[AM05] SrCu2O2 (I41/amd), +1.5% biaxial strain in the (001) plane: calculated band gap = 1.82 eV; vs experiment: unstrained SrCu2O2 (I41/amd): band gap = 3.3 eV (298 K)
[PBEsol+D3(BJ)] LaAuS3 (#11): calculated band gap = 0.95 eV
[r²SCAN+D3(BJ)] La6Sb3Se2S (#12): calculated band gap = 0.00 eV
[HISS] SrMgAl4 (P6/mmm), +2% uniaxial strain along [11-20]: calculated band gap = 0.00 eV
[HISS+SOC] Ca2SnTe3 (#71), -2% uniaxial deformation along [010]: calculated band gap = 1.53 eV
[MS-PBEl] Ga3AlN2As2 (#8): calculated band gap = 0.00 eV
[HSE06] YAl2N3 (Cmc21), on the lattice of InAl2N3: calculated band gap = 3.73 eV
[PBEsol+SOC] Fe5Ga (#65), -1.6% biaxial strain parallel to (001): calculated band gap = 0.00 eV
[HSE06] La2FeZnO6 (#148), at 5 gigapascals (remark: doubtful): calculated band gap = 2.81 eV
[vdW-DF] ordered Hf0.5Zr0.5Pd2 (#216), same cell size and shape as HfZrNi4: calculated band gap = 0.00 eV
[rSCAN] SrCaNi2Si2 (P4mm): calculated band gap = 0.00 eV
[HSE06] Pb3ZnSe4 (#121), same cell size and shape as Hg3ZnSe4: calculated band gap = 0.35 eV
[HSE06] Zn3Al (#65) (remark: doubtful: it relaxed to a cell whose proportions differ from the given one's by over 8%): calculated band gap = 0.00 eV
[EV93] Na2LiTaS4 (#111), -1% uniaxial deformation along [100]: calculated band gap = 3.35 eV
[HSE12s+SOC] BeZnCd4Te6 (#8): calculated band gap = 1.74 eV
[GLLB-SC] barium aluminum niobate (#225), +2.4% uniaxial deformation along [111]: calculated band gap = 5.27 eV
[N12] HgZn4Se3Te2 (#160): calculated band gap = 0.00 eV
[HSE06+D3(BJ)] vanadium disulfide (#166) (remark: doubtful): calculated band gap = 0.26 eV
[HSE06] LaFeCo2 (C2/m): calculated band gap = 0.00 eV
[PBEsol] Cs3AuI2 (#139): calculated band gap = 2.85 eV
[WC] RuCuAl2 (Fm-3m): calculated band gap = 0.00 eV
[HSE06] Cu2Sn (#164): calculated band gap = 0.00 eV
[PBE0] LiScC (#216), -1% uniaxial deformation along [111]: calculated band gap = 2.34 eV
[HSE06] InGa3P2As2 (#156), at 4 gigapascals: calculated band gap = 1.53 eV
[HSE06] InGa5BP7 (#160), same cell size and shape as InGa5BAs7: calculated band gap = 0.64 eV
[HISS] PtZn2Al (#123): calculated band gap = 0.00 eV
[PBEsol] AuBiS2 (#166), +0.75% biaxial strain parallel to (0001): calculated band gap = 0.51 eV
[r²SCAN+D3(BJ)] beta-gallium(II) sulfide, [1-100]–[0001] shear strain: +2.4%: calculated band gap = 1.93 eV; vs experiment: unstrained GaS (beta polytype, hexagonal, P63/mmc): band gap = 2.59 eV (77 K)
[PBEsol] Cd5S4Te (I-4m2): calculated band gap = 0.44 eV; vs experiment: CdS0.8Te0.2 (alloy, wurtzite, P63mc): optical gap = 2.0 eV (film, direct allowed transition, optical transmission)
[optB88-vdW] Pd2In3 (#164), -2.4% uniaxial deformation along [0001]: calculated band gap = 0.00 eV
[r²SCAN] ordered Sr0.8Ba0.2S (#139): calculated band gap = 2.75 eV
[WC] SrAg2P4 (I4/mmm): calculated band gap = 0.00 eV